NaCaLaZn3O6 [#19] | r²SCAN | density: 5.48 g/cm³ | energy above competing phases: 38 meV/atom | cohesive energy: 4.66 eV/atom
TiSnCl6 [#146] | DD-RSH-CAM with spin-orbit coupling | calculated band gap: 2.6 eV
SnS [Ama2] | r2SCAN+rVV10 | shear modulus: 19 GPa | Young's modulus: 46 GPa [expt.: SnS (Pnma): shear modulus 23.11 GPa (polycrystal, 97% dense, ultrasonic speeds), Young's modulus 39.6 GPa (ultrasonic pulse echo)]
KUS3 [#62] | HSE06 | calculated least direct gap: 2.13 eV | calculated band gap with spin-orbit coupling: 1.89 eV
Sn3IrF3 [#160] | r2SCAN+rVV10 | volume: 19 Å³ per atom
HfGeS4 [Pnma] | HSEsol, of the electrons alone, at long wavelengths | birefringence: 0.282 | refractive index: 2.259
Ag2CdGeS4 [#33] | r2SCAN's bands fitted to HSE06's (with spin-orbit coupling) | band gap of the bands used, in HSE06 with spin-orbit coupling: 2.00 eV
Pt2VO6 [#136], temperature: 300 | Boltzmann equation in PET-OMat, on a structure that the potential relaxed and DFT didn't (remark: without scattering by spins) | lattice thermal conductivity along b at 300 K by the Boltzmann equation in a learned potential: 32.95 W/(m K) | lattice thermal conductivity along c at 300 K by the Boltzmann equation in a learned potential: 39.20 W/(m K)